trigonal Sr2PdSn6 (11-21) surface in P-3m1 by r2SCAN => surface energy 0.47 J/m2
monoclinic In2TeSe4 in C2/m by G₀W₀@r2SCAN (with r2SCAN's spin-orbit coupling added) => calculated least direct gap by G0W0 with spin-orbit coupling 1.98 eV, calculated excess of the least direct gap over the band gap by G0W0 with spin-orbit coupling 0.44 eV
orthorhombic Zr3ZnN (011) surface in Cmcm by PBEsol => surface energy 1.92 J/m2
monoclinic TiV4W (40-1) surface in C2/m by r2SCAN => surface energy 2.64 J/m2
orthorhombic manganese germanium nitride (MnGeN2) in Pna21 by r2SCANh => calculated band gap 2.58 eV [lab value: band gap = 2.5 eV (powder, diffuse reflectance)]
monoclinic Mg2GaPN4 in Pc by r2SCAN => calculated band gap 3.99 eV
tetragonal TiSn2O6 in P42/mnm by the study of doping limits (r2SCAN, against HSE06's band edges) => n-type doping limit below the conduction-band bottom -0.54 eV, p-type doping limit above the valence-band top 1.03 eV
hexagonal barium magnesium tantalate (Ba3MgTa2O9) in P63/mmc by HSE06 => calculated least direct gap 5.18 eV, density 7.31 g/cm³, energy above competing phases 26 meV/atom [lab value: Ba3MgTa2O9 (hexagonal perovskite, P-3m1): density = 7.637 g/cm³ (ceramic, X-ray density)]